Calculated properties

Crystal & Space group & Case & Method & Remark & Result & experimental value \\
\hline
RhPtYLa & Amm2, No. 38 & - & DFT-PBEsol & - & N(E) within ~0.2 eV of E$_{F}$ 0.519 states/eV per atom; average band velocity magnitude at E$_{F}$ 4.975 10⁵ m/s; isotropic shear modulus μ (Hill approximation) 29.95 GPa; Hill-averaged Young's modulus 81.66 GPa; free-carrier plasma energy averaged over all directions 4.240 eV; product of resistivity and electron mean free path, averaged over directions 15.50 10⁻¹⁶ Ω m² & - \\
NbTaHfC$_{3}$ & Imm2, No. 44 & uniaxial [100] strain of -1% & BEEF-vdW & - & N(E) within ~0.2 eV of E$_{F}$ 0.301 states/eV per atom & - \\
GeSi6C & R3m & +2.4% uniaxial strain along [1-100], other dimensions held & GFN1-xTB (tight binding) & - & N(E) within ~0.2 eV of E$_{F}$ 0.105 states/eV per atom; strain energy 4.941 meV/atom; uniaxial tensile stress (negative in compression) 3.178 GPa & - \\
AgPt$_{2}$Sc & P4/mmm, No. 123 & - & DFT-HSE06 & doubtful & N(E) within ~0.2 eV of E$_{F}$ 0.292 states/eV per atom; average band velocity magnitude at E$_{F}$ 5.649 10⁵ m/s & - \\
MnCuAs & P4/nmm, No. 129 & -3% (001) biaxial strain, out-of-plane dimension fixed & MS-B86bl & not the ground state & N(E) within ~0.2 eV of E$_{F}$ 0.525 states/eV per atom; spin polarization P close to the Fermi level -8.21 %; largest on-site spin moment 2.941 μB & MnCuAs (tetragonal Cu2Sb type, P4/nmm): ordered moment = 3.6 μB (film, for Mn, 300 K, neutron diffraction) \\
Sc3Sb2Te & P-3m1 & - & DFT-r2SCAN & - & N(E) within ~0.2 eV of E$_{F}$ 0.373 states/eV per atom; free-carrier plasma energy averaged over all directions 3.401 eV; in-plane Drude plasma frequency 3.592 eV; ω$_{p}$ ∥ c 2.984 eV; product of resistivity and electron mean free path, averaged over directions 24.40 10⁻¹⁶ Ω m²; ρ$_{0λ}$ within the basal plane 22.09 10⁻¹⁶ Ω m² & - \\
CoIrV & P6$_{3}$/mmc, No. 194 & - & DFT-HSE06 & - & N(E) within ~0.2 eV of E$_{F}$ 0.432 states/eV per atom & - \\
InPt$_{2}$Mg$_{3}$ & P4/mmm, No. 123 & - & DFT-HSE06 & - & N(E) within ~0.2 eV of E$_{F}$ 0.230 states/eV per atom & - \\